Calculated properties

## NbO(AsO4) in Cc
r²SCAN results
cell volume per atom: 13.7 Å³ per atom

## BiCl₄Cu in #14
r²SCAN results
cell volume per atom: 27.7 Å³ per atom

## Ca₂₄Mg₇O₃₂Pd in #12
PBE0 results
cell volume per atom: 12.8 Å³ per atom

## Au₂Rh₃Zr in #164
r²SCAN results
cell volume per atom: 16.0 Å³ per atom

## PbZn31S32 in P-43m
r²SCAN results
cell volume per atom: 20.0 Å³ per atom

## As₂La₂Pd₈Si₃ in #64
r²SCAN results
cell volume per atom: 18.1 Å³ per atom

## BaNaO₆ScW in #216
HSE results
cell volume per atom: 13.0 Å³ per atom

## CaBe2Ge2-type Ir₂Si₂Tb
r²SCAN results
cell volume per atom: 16.6 Å³ per atom
experimental value: Ir2Si2Tb (I4/mmm): volume = 16.22 Å³/atom (diffraction)